Compound, Symmetry, System, Functional, Result, experiment
AgGaSnS4, "I-4, tetragonal", -, r2SCANh, electronic dielectric constant 5.57; lowest zone-center optical phonon frequency 56 cm^-1; highest Γ-point phonon frequency including LO–TO splitting 386 cm^-1, -
Ba3ZnTa2O9, P-3m1, (01-12) surface, r2SCAN+rVV10, surface energy γ 1.21 J/m2, -
BaCu2Se2, "I4/mmm, tetragonal", -, DFT (r2SCAN), magnetic moment 0.00 μB per atom, -
Sr7Bi3O2, "I4/mmm, tetragonal", -, DFT (r2SCAN), calculated electronic band gap 0.00 eV, -
La3GaGe3, "Imm2, orthorhombic", -, DFT (r2SCAN), max. atomic moment 0.14 μ_B; μ_0M_s 0.06 T; magnitude of the spin polarization at the Fermi level 8 %, -
beta-Ga2Se3, "Cc, monoclinic", -, evGW0, calculated electronic band gap 2.63 eV, "band gap = 1.98 eV (β, 300 K, indirect, optical absorption)"
(11-20) MgInGaO4 surface, "R3m, rhombohedral", -, DFT (r2SCAN), surface energy γ 1.35 J/m2, -
Si2ON2, "Cmc2_1, orthorhombic", -, "r2SCAN, of the electrons alone, at long wavelengths", Δn 0.104; n 1.787, "refractive index = 1.855 (at 589 nm, middle principal value)"
BiZrO4, "P2/c, monoclinic", -, DFT (r2SCAN), B0 142 GPa, -
(10-10) Y3RuAl3Si2 surface, "P-62m, hexagonal", -, DFT (r2SCAN), surface energy γ 1.46 J/m2, -
rock salt InAs, "Fm-3m, cubic", -, "r2SCAN, for the best-conducting or the mean polarisation", first plasmon energy Ep (best-conducting or mean polarisation) 1.43 eV, -
VO, "Pmmn, orthorhombic", "temperature: 300, grain: 20, mass of: O, mass: 4.0", "Boltzmann equation in the hybrid HSE06, with O's mass set to 4", "average fractional linewidth Γ/ω at T = 300 K from the HSE06 phonon BTE with a fictitious mass for one atomic species 0.74 %; coherence fraction κC/κL at 300 K (HSE06 phonon BTE, one element's mass changed) 0.12 %; proportion of heat-carrying phonon scattering due to 4-phonon interactions at 300 K (Peierls-Boltzmann equation, HSE06 hybrid functional, one element assigned a different mass) 12.2 %; κL-weighted median phonon MFP at 300 K (HSE06 BTE, one element's atomic mass modified) 128.3 nm", -
(301) TaMo2B2 surface, "P4/mbm, tetragonal", -, DFT (r2SCAN), surface energy γ 2.97 J/m2, -
CdZn4Te5, "I-4, tetragonal", -, r2SCAN+rVV10, modulus of rigidity (G) 22 GPa; E-modulus 58 GPa, -
(311) Cs6BaCl8 surface, "Fm-3m, cubic", -, DFT (r2SCAN), surface energy γ 0.20 J/m2, -
Sr11In3Ga4, "Fm-3m, cubic", -, DFT (PBEsol), cell volume per atom 34.9 Å^3/atom, -
La6TcCo, "P-31m, trigonal", -, r2SCAN with the coupling to phonons, electronic specific heat coefficient γ calculated with r2SCAN 32.29 mJ/(mol K²), -
La3Mg7In4, Immm, (011) surface, r2SCAN+rVV10, surface energy γ 0.97 J/m2, -
RuGa2, "Fddd, orthorhombic", temperature: 110, Boltzmann equation in r2SCAN, "κl,avg (110 K, phonon BTE, r2SCAN) 22.68 W/m-K; 110 K lattice thermal conductivity (LTC) in the lowest-κ direction from r2SCAN Boltzmann transport calculations 18.77 W/m-K; κL anisotropy (max/min) at 110 K from the r²SCAN phonon BTE 1.62; mean relative spectral width of the phonon modes at 110 K from Boltzmann transport theory at the r²SCAN level 0.36 %; r2SCAN BTE coherent share of κ_lat at 110 K 0.63 %", -
Ti3TcRh2, "P4/mmm, tetragonal", -, DFT (r2SCAN), "phonon-limited resistivity at 300 K along the most conductive direction (r2SCAN, with any spin-orbit correction) 21.80 μΩ cm", -
(101) In3VO7 surface, "Cmcm, orthorhombic", -, DFT (r2SCAN), surface energy γ 0.75 J/m2, -
Mn2ScO6, "P4_2/mnm, tetragonal", -, DFT (r2SCAN), cell volume per atom 10.1 Å^3/atom, -
LaTa3O9, P21/m, (101) surface, DFT (r2SCAN), surface energy γ 0.66 J/m2, -
CuGa3P2Se2, "Fmm2, orthorhombic", temperature: 300, DFT (r2SCAN), c-axis κ_lat at 300 K from first-principles Boltzmann transport (r²SCAN) 11.81 W/m-K, -
(103) Rh3ZnAl2 surface, "P4/mmm, tetragonal", -, DFT (r2SCAN), surface energy γ 2.16 J/m2, -
Sr3Bi2O, "Cmcm, orthorhombic", -, DFT (r2SCAN), crystal density 6.20 g/cm3; decomposition energy (negative if stable) 35 meV per atom; cohesive energy Ec 3.77 eV/atom; Fermi-level density of states 0.15 per eV per atom, -
ScZrSn, "P6_3/mmc, hexagonal", -, DFT (r2SCAN), "transport spin polarization (negative if minority spins dominate) -8 %; ħω_p (minimum over directions) 2.56 eV; max. eigenvalue of the ωp tensor 4.65 eV; bulk resistivity times mean free path, ρ0λ 14.2 10⁻¹⁶ Ω m²; best-axis resistivity scaling figure of merit ρ0 × λ 8.2 10⁻¹⁶ Ω m²; resistivity × electron MFP, worst axis 22.2 10⁻¹⁶ Ω m²", -
PbBiO2Br, I4mm, -, DFT (r2SCAN), B0 50 GPa, "PbBiO2Br (tetragonal Sillen X, I4/mmm): bulk modulus = 53 GPa (powder, 300 K, high-pressure synchrotron XRD)"
Ac3InS6, "Cmc2_1, orthorhombic", -, "AMSET without the carriers' screening of phonons (r2SCAN's bands fitted to HSE06's, with spin-orbit coupling)", "Fröhlich scattering fraction for electrons in the impurity-free crystal at 900 K 97 %; best-to-worst-axis S²σ ratio at 900 K from AMSET, at the electron concentration that maximizes the best-axis S²σ 4.3; maximum n-type power factor along the best axis at 900 K (AMSET) 3.8 μW/(cm K²); σ (AMSET, ne = 10¹⁹ cm⁻³, T = 900 K) 2 S/cm; electron drift mobility μ computed using AMSET at a carrier density of 10¹⁹ cm⁻³ and 900 K 1 cm² V⁻¹ s⁻¹", -
MgFeTi(PO4)3, "R3c, rhombohedral", -, r2SCAN+U, cell volume per atom 12.0 Å^3/atom, -
Ca3Ni6RuB2, Cm, spin-orbit: if heavy, DFT (r2SCAN), "r2SCAN square-wire resistivity ρ (w = 8 nm, T = 300 K, any SOC correction included) 64.1 μΩ cm", -
SrZrN2, "R-3m, rhombohedral", temperature: 300, "Boltzmann equation in PET-MAD, on a structure that the potential relaxed and DFT didn't", "isotropic average of the lattice thermal conductivity κl at 300 K from MLP-based BTE calculations 6.56 W/m-K; maximum directional lattice thermal conductivity κ_lat at T = 300 K (BTE with MLIP force constants) 6.81 W/m-K; phonon thermal conductivity κph in the direction where it is lowest, from the Boltzmann equation with an ML potential at 300 K 6.07 W/m-K; lattice thermal conductivity anisotropy ratio κ_max/κ_min at 300 K (BTE, machine-learned potential) 1.12; Tr(κL)/3 of the isotope-pure crystal at 300 K from the phonon Boltzmann equation with an ML interatomic potential 6.62 W/m-K; MLIP-predicted mean relative line width of the phonon modes at 300 K from the Peierls-Boltzmann equation 4.49 %", -